DFT results

Compound & Symmetry & Case & Functional & Remark & V/N [A^3/atom] & lab value \\
\hline
ScAu$_2$AgGa$_2$ & P$\bar{3}$m1 & - & r2SCAN & - & 17.7 & - \\
AgCu$_5$ & P4/mmm & -0.75% strain applied along the [110] axis & PBEsol & - & 12.3 & - \\
Ir3PtAl4 & Pmmm & - & PBEsol & - & 13.6 & - \\
Ba$_3$B$_2$Sn$_3$O$_{12}$ & P$\bar{6}$2m & - & r2SCAN & - & 13.9 & - \\
MgCd3S2Se2 & R-3m & - & r2SCAN & - & 21.0 & - \\
MgCd$_2$Zn$_3$Te$_6$ & Cm & - & HSE06 & - & 31.9 & - \\
ZrNb2CN2 & I4/mmm & - & HISS & - & 11.1 & - \\
SbOF & P2$_1$ & - & PET-OMat-S+D3(BJ) (machine-learned potential) & - & 15.5 & SbOF (Pnma): volume = 16.62 Å³/atom (diffraction) \\
CdIn$_4$P$_4$Se & R3m & - & r2SCAN+D3(BJ)-ATM & - & 26.0 & - \\
MgMo$_2$Se$_4$ & Fd$\bar{3}$m & - & HSE06 & not the ground state & 23.8 & - \\
rock-salt ScSe & Fm$\bar{3}$m & ε$_{biax}$ = -0.75% in the (110) plane & HSE06 & - & 19.9 & unstrained ScSe (Fm-3m): volume = 20.09 Å³/atom (diffraction) \\
Mg$_3$ZrAg$_4$ & P4/mmm & - & r2SCAN & - & 18.7 & - \\